Q: What does GW (G₀W₀@PBE) give for monoclinic Mg5Se2Te3 in C2/m, No. 12 (+3.38% [100]/[010] shear strain)?
A: The calculated smallest direct gap is 1.682 eV.

Q: What does HSE06@PBE give for hexagonal MgZn2O3 in P63mc, No. 186 (under an applied pressure of 6 GPa)?
A: The calculated smallest direct gap is 3.317 eV.
Experiment gives MgZn2O3 (alloy, P63mc) a band gap of 3.99 eV (film, optical transmission).